We ran r²SCAN on orthorhombic AlFeZr (space group #38) and found that its absorption length at 30.4 nm (TDDFT) is 12.3 nm, its absorption length at 58.4 nm (TDDFT) is 29.7 nm, its TDDFT reflectance at 30.4 nm is 1.83 % and its TDDFT reflectance at 58.4 nm is 4.65 %.
When tetragonal ordered Cd₀.₅Zn₀.₅S (space group #115) is calculated with r²SCAN, the shear elastic modulus is 24 GPa and the Young modulus is 65 GPa.
We ran Meep, on r2SCAN on Zr5Sn3P (space group P63/mcm) and found that its wire grid polarizer contrast ratio at 193 nm is 21.6 dB and its wire-grid polarizer transmittance at 193 nm is 32 %.
When tetragonal Bi₂LaO₄I (space group #123) is calculated with HSE, the volume is 19.5 A^3/atom. Experiment gives it a volume of 19.32 Å³/atom (diffraction).